First-principles data

At the r2SCAN level, SrCuBi (space group P-6m2, No. 187) shows a near-Fermi-level density of states (DOS, window half-width ≈ 0.4 eV) of 0.227 states/eV per atom.

According to SOGGA11, CaF2-type cobalt disilicide has a near-Fermi-level density of states (DOS, window half-width ≈ 0.4 eV) of 0.375 states/eV per atom, a G_Hill of 58.52 GPa, an isotropic Young's modulus in the Voigt–Reuss–Hill (VRH) scheme of 156.5 GPa, an elastic modulus C11 of 211.1 GPa, an elastic modulus C12 of 135.1 GPa and an elastic modulus C44 of 78.16 GPa. Measurements on it find a Young's modulus of 160 GPa, a C11 of 225 GPa (single crystal, 298 K, ultrasonic), a C12 of 138 GPa (single crystal, 298 K, ultrasonic) and a C44 of 84 GPa (single crystal, 298 K, ultrasonic).

According to rev-vdW-DF2, SrHf3As4 (space group P6_3/mmc, No. 194) has a near-Fermi-level density of states (DOS, window half-width ≈ 0.4 eV) of 0.350 states/eV per atom.

According to WC, neutral Au on the Nb site (Au(Nb)) in TiNbAu (space group P4/nmm, No. 129) (24-atom supercell) has a near-Fermi-level density of states (DOS, window half-width ≈ 0.4 eV) of 0.813 states/eV per atom.

According to LDA, a substitutional Sb impurity at the S site (Sb(S)) (site 2 of 4) in TaNbW2S8 (space group P-6m2, No. 187) (1 out of 24) has a near-Fermi-level density of states (DOS, window half-width ≈ 0.4 eV) of 0.512 states/eV per atom.

At the PBEsol level, a substitutional Ag impurity at the Pt site (Ag(Pt)) in Pt2ZnGa2 (space group P-3m1, No. 164) (8.33% Ag doping) shows a near-Fermi-level density of states (DOS, window half-width ≈ 0.4 eV) of 0.294 states/eV per atom.

At the HSEsol level, a substitutional Hf impurity at the Zr site (Hf(Zr)) in Zr2Ir2NiCuAl2 (space group P-4m2, No. 115) (12.5% Hf doping) (remark: doubtful: the cells may differ in a second way, such as a distortion that only some of them made, so their differences needn't come from the stated change) shows a near-Fermi-level density of states (DOS, window half-width ≈ 0.4 eV) of 0.463 states/eV per atom.

According to LDA, a substitutional Se impurity at the S site (Se(S)) (next to 3 Al and 1 Zn) in ZnAl5S8 (space group F-43m, No. 216) (1 out of 32) (remark: doubtful) has a near-Fermi-level density of states (DOS, window half-width ≈ 0.4 eV) of 0.159 states/eV per atom.

According to HSE06, a neutral Ag monovacancy (V(Ag)) in PtPd2Ag3 (space group P-3m1, No. 164) (36-atom supercell) has a near-Fermi-level density of states (DOS, window half-width ≈ 0.4 eV) of 0.484 states/eV per atom.

At the HSE06 level, Co2AuTe4 (space group I41/amd) shows a near-Fermi-level density of states (DOS, window half-width ≈ 0.4 eV) of 0.258 states/eV per atom.

According to LDA, TiCr2 (space group Fd-3m) has a near-Fermi-level density of states (DOS, window half-width ≈ 0.4 eV) of 0.660 states/eV per atom.

According to SOGGA, CaCu7O12 (space group Im-3) has a near-Fermi-level density of states (DOS, window half-width ≈ 0.4 eV) of 0.597 states/eV per atom.

According to LDA, MnIr5Sn6 (space group P-31m, No. 162) (intermediate pair) has a near-Fermi-level density of states (DOS, window half-width ≈ 0.4 eV) of 0.520 states/eV per atom, a degree of spin polarisation around EF of -11.44 %, a total spin moment ms of the cell of 6.037 μ_B and a largest local magnetic moment (spin contribution) of 3.125 μ_B.

According to MVS, Ca2Pt4SnSi3 (space group P-4m2) has a near-Fermi-level density of states (DOS, window half-width ≈ 0.4 eV) of 0.387 states/eV per atom.

At the PBEsol+D3(BJ) level, LaCuIn (space group P31m, No. 157) shows a near-Fermi-level density of states (DOS, window half-width ≈ 0.4 eV) of 0.683 states/eV per atom.

At the LDA level, L12 Fe3Pt (space group Pm-3m) shows a near-Fermi-level density of states (DOS, window half-width ≈ 0.4 eV) of 1.563 states/eV per atom, a degree of spin polarisation around EF of -2.71 % and a largest local magnetic moment (spin contribution) of 2.379 μ_B. As measured, it has an ordered moment of 2.7 μB (for Fe).

At the PBEsol level, UMoB4 (space group Cmmm) shows a near-Fermi-level density of states (DOS, window half-width ≈ 0.4 eV) of 0.812 states/eV per atom.

At the r2SCAN level, a neutral Ti self-interstitial (Ti(i)) in Ti3Bi (space group C2, No. 5) (32-atom supercell) shows a near-Fermi-level density of states (DOS, window half-width ≈ 0.4 eV) of 1.025 states/eV per atom.

According to r2SCAN, YAuGa6 (space group P4/mmm) has a near-Fermi-level density of states (DOS, window half-width ≈ 0.4 eV) of 0.240 states/eV per atom.

At the MVS level, RuPtNi2 (space group P4/mmm, No. 123) shows a near-Fermi-level density of states (DOS, window half-width ≈ 0.4 eV) of 1.226 states/eV per atom.

At the rVV10 level, Hf2TiTaS2Te5Se (space group Pm, No. 6) shows a near-Fermi-level density of states (DOS, window half-width ≈ 0.4 eV) of 0.469 states/eV per atom and an energy relative to the composition-weighted average of Hf3TaS2Te5Se and Ti3TaS2Te5Se in their Pm forms of -4.152 meV per atom.

According to r2SCAN, LaY2Ni4Zn2 (space group C2/m, No. 12) has a near-Fermi-level density of states (DOS, window half-width ≈ 0.4 eV) of 0.658 states/eV per atom.

According to r2SCAN, a neutral Sn vacancy (4-fold site) in Ca2Pt4ZnSn3 (space group P-4m2) (30-atom cell) has a near-Fermi-level density of states (DOS, window half-width ≈ 0.4 eV) of 0.468 states/eV per atom.

According to PBEsol, O substituting for N in ZrTa2N (space group P4/nmm) (1 in 8) has a near-Fermi-level density of states (DOS, window half-width ≈ 0.4 eV) of 0.704 states/eV per atom.

According to r²SCAN+D3(BJ), a substitutional Br impurity at the S site (Br(S)) (site 4 of 6) in ZrSnS3Se (space group Cm, No. 8) (8.33% Br doping) has a near-Fermi-level density of states (DOS, window half-width ≈ 0.4 eV) of 0.127 states/eV per atom.

At the HSE06 level, Mg5Pt20Zn13Sn2 (space group C2/m, No. 12) (intermediate pair) shows a near-Fermi-level density of states (DOS, window half-width ≈ 0.4 eV) of 0.182 states/eV per atom.

According to rev-vdW-DF2, As substituting for Sn in CaPtSn (space group P31m) (1 in 9) has a near-Fermi-level density of states (DOS, window half-width ≈ 0.4 eV) of 0.476 states/eV per atom.

At the r2SCAN level, neutral W on the Nb site (W(Nb)) (next to 4 Nb and 4 W) in Nb3W4 (space group R-3m, No. 166) (28-atom supercell) shows a near-Fermi-level density of states (DOS, window half-width ≈ 0.4 eV) of 0.530 states/eV per atom.

According to HSE06, a substitutional Si impurity at the Ga site (Si(Ga)) in LaGa3 (space group P6_3/mmc, No. 194) (1 out of 18) has a near-Fermi-level density of states (DOS, window half-width ≈ 0.4 eV) of 0.229 states/eV per atom.

At the SCAN level, a substitutional Ag impurity at the Pt site (Ag(Pt)) (site 1 of 2) in Ti6Pt7Al16 (space group Fm-3m, No. 225) (1 out of 7) shows a near-Fermi-level density of states (DOS, window half-width ≈ 0.4 eV) of 0.318 states/eV per atom.

According to WC, a neutral Pt monovacancy (V(Pt)) (site 3 of 4) in La2MnPt9 (space group P4/mmm, No. 123) (24-atom supercell) has a near-Fermi-level density of states (DOS, window half-width ≈ 0.4 eV) of 0.676 states/eV per atom, a degree of spin polarisation around EF of 10.39 %, a total spin moment ms of the cell of 8.892 μ_B and a largest local magnetic moment (spin contribution) of 4.003 μ_B.

According to r2SCAN, YPdTl (space group P31m, No. 157) has a near-Fermi-level density of states (DOS, window half-width ≈ 0.4 eV) of 0.588 states/eV per atom.